{"formula": "Al1 K1 O6 Ru2", "sg": "Imm2, No. 44", "case": "(001) plane strained biaxially by +0.5%", "xc": "r2SCAN meta-GGA", "remark": "doubtful: the average over energy may be far from the value at the Fermi level itself, and can even change the other way", "density of states within about 0.2 eV of the Fermi energy [states/eV per atom]": 0.580}
{"formula": "Ge7Si", "sg": "C2/m", "case": "+1% biaxial strain in the (001) plane, other dimensions held", "xc": "Tersoff (force field)", "E_strained − E_unstrained [meV/atom]": 2.684, "⟨σ∥⟩ (tension positive) [GPa]": 1.888}
{"formula": "Ge2 Hf1 Si2 Ti3", "sg": "Pmmm, No. 47", "xc": "r2SCAN meta-GGA", "density of states within about 0.2 eV of the Fermi energy [states/eV per atom]": 0.508}
{"formula": "S3 Sb1 Tl3", "sg": "R3m, No. 160", "case": "uniaxial strain ε = +0.75% along [11-20]", "lab value": "unstrained S3 Sb1 Tl3 (R3m): a = 9.519, c = 7.364 Å (diffraction)", "xc": "DFT (PBEsol)", "unit cell dimension c [Å]": 7.345, "mass density [g/cm³]": 7.354, "average nearest-neighbor distance [Å]": 2.685, "smallest first-neighbour distance of antimony [Å]": 2.456, "largest Sb–ligand distance in the first coordination shell [Å]": 2.458, "⟨ε⊥⟩ [%]": -0.219}